Simulation summary

| Compound | Symmetry | Case | experiment | Functional | Remark | Volume [Å³ per atom] |
|---|---|---|---|---|---|---|
| tetragonal Zr3PdZn2 | P4mm, tetragonal | - | - | LDA | - | 18 |
| tetragonal Mg3ScAg4 | P4/mmm, tetragonal | - | - | r2SCAN | - | 19 |
| monoclinic Tl2HfCl2Br4 | C2/m, monoclinic | - | - | rev-vdW-DF2 | - | 30 |
| tetragonal AuAg4 | I4/m, tetragonal | - | - | r2SCAN | - | 17 |
| LaAuZn2Al | Imm2 | - | - | PET-OMat-S (machine-learned potential) | - | 21 |
| tetragonal Ca3Ti2O7 | I4/mmm, tetragonal | - | - | rigid-ion Morse (force field) | - | 12 |
| NbCo2Zn | Fm-3m | +2.4% biaxial strain in the (001) plane | - | LDA | doubtful | 12 |
| rhombohedral ThOsH6 | R-3m, rhombohedral | (10-10) in-plane biaxial strain of +3% | - | MS-B86bl | - | 9 |
| orthorhombic Ta2NbN3 | Amm2, orthorhombic | - | - | HISS | - | 11 |
| hexagonal Ta3WN4 | P-6m2, hexagonal | - | - | HSE06 | - | 10 |
| rhombohedral Cd5SSe3Te | R3m, rhombohedral | - | - | PBEsol | - | 23 |
| tetragonal PtCu2Al | P4/mmm, tetragonal | - | - | vdW-DF3-opt1 | - | 13 |
| orthorhombic AcBr2I | Cmcm, orthorhombic | - | - | PBEsol | - | 33 |
| Cd3ZnSe4 | I-42m | - | - | HISS | - | 27 |
| trigonal Al2WO6 | P-31m, trigonal | (0001) in-plane biaxial strain of -3.6% | - | PBEsol | - | 9 |
| monoclinic Pb6SSe5 | C2/m, monoclinic | (100) in-plane biaxial strain of +1% | - | r2SCAN | - | 29 |
| rhombohedral Ba3Y4O9 | R3, rhombohedral | - | - | SevenNet-l3i5 (machine-learned potential) | - | 18 |
| BaOsO3 | Pm-3m | at 12 GPa | - | CHGNet 0.3.0 (machine-learned potential) | - | 13 |
| orthorhombic SbNbO4 | Cmc21, orthorhombic | - | SbNbO4 (Pna21): volume 13.47 Å³/atom (diffraction) | PBEsol | - | 14 |
| hexagonal Co3Si | P63/mmc, hexagonal | +1.2% [0001] uniaxial strain | - | GFN1-xTB (tight binding) | - | 11 |
| tetragonal AuIn3As2Te2 | P-4m2, tetragonal | at p = 4 GPa | - | r2SCAN | - | 29 |
| monoclinic Ca6S5Se | C2/m, monoclinic | at p = 6 GPa | - | r2SCAN | - | 22 |
| tetragonal Cu3AsSe4 | I-42m, tetragonal | +0.8% [001] uniaxial strain | - | HISS | - | 21 |
| K2Ag2SeTe | P-6m2 | - | - | PBEsol | - | 29 |
| tetragonal TiNb2Al2 | P4/mbm, tetragonal | - | - | r2SCAN | - | 17 |
| tetragonal HfCuSiP | P4/nmm, tetragonal | - | - | LDA | - | 14 |
| tetragonal Zn4SSe2Te | I-42m, tetragonal | -2% [001] uniaxial strain | - | PBEsol | - | 23 |
| cubic magnesium telluride | Fm-3m, cubic | - | MgTe (P63mc): volume 32.42 Å³/atom (diffraction) | vdW-DF3-opt1 | - | 26 |
| rhombohedral ZnHg3SeTe3 | R3m, rhombohedral | - | - | PET-OMat-S (machine-learned potential) | - | 34 |
| tetragonal Ag2TeI4 | I4/m, tetragonal | (100) in-plane biaxial strain of +1.6% | - | r2SCAN+D3(BJ)-ATM | - | 37 |
| tetragonal ordered Ba0.8Sr0.2O | I4/m, tetragonal | - | - | PET-MAD-S 1.6 (machine-learned potential) | - | 20 |
| In2Ga2NSb3 | P3m1 | - | - | PBEsol | - | 26 |